Calculated properties

potassium germyl [P2$_1$/m], Ge-site Sb ($\mathrm{Sb_{Ge}}$), sublattice concentration 1/6
functional: PBEsol
remark: doubtful
maximum local spin moment: 0.032 μB

CsCrTe$_2$ [C2/m]
functional: vdW-DF-cx
maximum local spin moment: 3.240 μB

double perovskite In$_2$MnNiO$_6$ (010), 8.0 Å slab
functional: HSE06
maximum local spin moment: 2.820 μB

In$_8$Al$_{15}$GeAs$_{20}$Sb$_4$ [P3m1]
functional: LDA
remark: doubtful: the moment doesn't fit the electron count, so bands are partly filled on this k-mesh
maximum local spin moment: 0.139 μB

K$_3$CrO$_8$ [I$\bar{4}$2m]
functional: r2SCAN
maximum local spin moment: 1.120 μB

Ta$_2$VO$_6$ (11$\bar{2}$0) [P$\bar{3}$1m], 10.3 Å slab
functional: HSE12s
maximum local spin moment: 2.664 μB

FeCoNi$_6$ [Cmcm]
functional: HSE06
maximum local spin moment: 3.414 μB

PbFe$_2$P$_4$O$_{14}$ [P$\bar{1}$]
functional: LDA
remark: not the ground state
maximum local spin moment: 4.196 μB

nickel(II) tungstate [P2/c]
functional: r2SCAN
remark: not the ground state
maximum local spin moment: 1.677 μB
measured: ordered moment = 2.25 μB (for Ni, by neutron diffraction, on a single crystal)

double perovskite La$_2$FeCoO$_6$ [R$\bar{3}$]
functional: PBEsol+SOC
maximum local spin moment: 3.577 μB
largest orbital moment magnitude on any atom: 0.049 μB

La$_3$Mn$_2$N$_5$ [Immm]
functional: HISS
remark: not the ground state
maximum local spin moment: 3.244 μB

zircon-type EuCrO$_4$ (100), 10.9 Å slab
functional: r2SCAN
maximum local spin moment: 6.463 μB